Computed values

[SevenNet-0 (machine-learned potential)] HfW2S3Se3, sheet, +1.5% biaxial strain in its plane: minimum optical phonon frequency ω_min at the Γ point (imaginary modes negative) = 51.20 cm-1
[PBE] Cd4O4PY (P4/mmm): minimum optical phonon frequency ω_min at the Γ point (imaginary modes negative) = 55.04 cm-1
[LDA] IrNiSi (F-43m): minimum optical phonon frequency ω_min at the Γ point (imaginary modes negative) = 199.9 cm-1
[AM05] ReTe2, nanosheet: minimum optical phonon frequency ω_min at the Γ point (imaginary modes negative) = 118.8 cm-1
[PBE] Cd3SeTe2 (P63mc): minimum optical phonon frequency ω_min at the Γ point (imaginary modes negative) = 13.55 cm-1
[LDA] Al3As2P (Imm2): minimum optical phonon frequency ω_min at the Γ point (imaginary modes negative) = 96.26 cm-1
[PET-MAD-S 1.6+D3(BJ) (machine-learned potential)] In2SSe, nanosheet: minimum optical phonon frequency ω_min at the Γ point (imaginary modes negative) = 35.87 cm-1
[PBE+rVV10L] FHHg (F-43m): minimum optical phonon frequency ω_min at the Γ point (imaginary modes negative) = -317.3 cm-1
[r²SCAN+rVV10] Sn2SSe (Pmn21): minimum optical phonon frequency ω_min at the Γ point (imaginary modes negative) = 37.80 cm-1
[PBEsol] Li2HCl (R-3m), +3% uniaxial strain along [1-100]: minimum optical phonon frequency ω_min at the Γ point (imaginary modes negative) = 188.3 cm-1, average high-frequency dielectric constant = 3.484
[PET-MAD-S 1.6+D3(BJ) (machine-learned potential)] O6Si2Sn (C222), lattice fixed to that of GeSi2O6: minimum optical phonon frequency ω_min at the Γ point (imaginary modes negative) = -162.8 cm-1
[GFN1-xTB (tight binding)] 2H-Se2W, +2% (0001) biaxial strain, out-of-plane dimension fixed: minimum optical phonon frequency ω_min at the Γ point (imaginary modes negative) = 21.01 cm-1
[r²SCAN] CuCrS2 (R3m), +2% biaxial strain in the (0001) plane: minimum optical phonon frequency ω_min at the Γ point (imaginary modes negative) = 79.69 cm-1
[PBE] MoPb2 (P6222): minimum optical phonon frequency ω_min at the Γ point (imaginary modes negative) = 44.08 cm-1
[PBEsol+U] CdMg3Se6Zn2 (P31m): minimum optical phonon frequency ω_min at the Γ point (imaginary modes negative) = 46.97 cm-1
[PET-OMat-S+D3(BJ) (machine-learned potential)] In2Te5 (I4/m): minimum optical phonon frequency ω_min at the Γ point (imaginary modes negative) = 37.72 cm-1
[r²SCAN] LaNaO6Zr2 (Imm2): minimum optical phonon frequency ω_min at the Γ point (imaginary modes negative) = 18.08 cm-1
[MACE-MPA-0+D3(BJ) (machine-learned potential)] GaInS2 (P-6m2): minimum optical phonon frequency ω_min at the Γ point (imaginary modes negative) = 17.09 cm-1
[rev-vdW-DF2] S2Se2SiSn (P2/m): minimum optical phonon frequency ω_min at the Γ point (imaginary modes negative) = 91.90 cm-1
[PBEsol] HfO4Zr (P21/m): minimum optical phonon frequency ω_min at the Γ point (imaginary modes negative) = 20.36 cm-1, average high-frequency dielectric constant = 3.145, long-wavelength refractive index n_∞ averaged over polarisation directions = 1.774
[SevenNet-0 (machine-learned potential)] C2NbTa (P-6): minimum optical phonon frequency ω_min at the Γ point (imaginary modes negative) = 71.72 cm-1
[PET-OMat-S (machine-learned potential)] beta-quartz GeO2: minimum optical phonon frequency ω_min at the Γ point (imaginary modes negative) = -148.0 cm-1
[PET-OMAD-S (machine-learned potential)] NbSi4Ta (F222): minimum optical phonon frequency ω_min at the Γ point (imaginary modes negative) = 157.8 cm-1
[PET-OMat-S (machine-learned potential)] Cl6Cs2LiSb (P4/mmm): minimum optical phonon frequency ω_min at the Γ point (imaginary modes negative) = -117.6 cm-1
[PBEsol] Cd2SeTe (R3m), +3% biaxial strain in the (0001) plane, other dimensions held: minimum optical phonon frequency ω_min at the Γ point (imaginary modes negative) = 34.53 cm-1
[SevenNet-l3i5 (machine-learned potential)] HgMgSe2 (P3m1), uniaxial ε_[1-100] = -2.25%, ε_⊥ = 0: minimum optical phonon frequency ω_min at the Γ point (imaginary modes negative) = 36.70 cm-1
[PBE] MoSSe, sheet: minimum optical phonon frequency ω_min at the Γ point (imaginary modes negative) = 199.6 cm-1
[SevenNet-l3i5 (machine-learned potential)] GaAlAsSb (R3m): minimum optical phonon frequency ω_min at the Γ point (imaginary modes negative) = 59.71 cm-1
[PBEsol] InTe (Pnnm): minimum optical phonon frequency ω_min at the Γ point (imaginary modes negative) = 14.96 cm-1
[PBEsol] HfO6Pb2Sn (I4mm): minimum optical phonon frequency ω_min at the Γ point (imaginary modes negative) = -84.08 cm-1, average high-frequency dielectric constant = 5.980, long-wavelength refractive index n_∞ averaged over polarisation directions = 2.445, birefringence Δn (n_e − n_o) = -0.069
[PBE+D3(BJ)] HgI4Mg (P-4m2): minimum optical phonon frequency ω_min at the Γ point (imaginary modes negative) = 15.58 cm-1, average high-frequency dielectric constant = 4.689, long-wavelength refractive index n_∞ averaged over polarisation directions = 2.165
[PBE] ClCsO3 (R3m), (11-20) biaxial strain, ε = +1.5%: minimum optical phonon frequency ω_min at the Γ point (imaginary modes negative) = 50.94 cm-1, average high-frequency dielectric constant = 2.347, long-wavelength refractive index n_∞ averaged over polarisation directions = 1.532 [expt.: unstrained ClCsO3 (R3m): refractive index 1.587 (powder, at 589 nm, in the basal plane, grain immersion in white light)]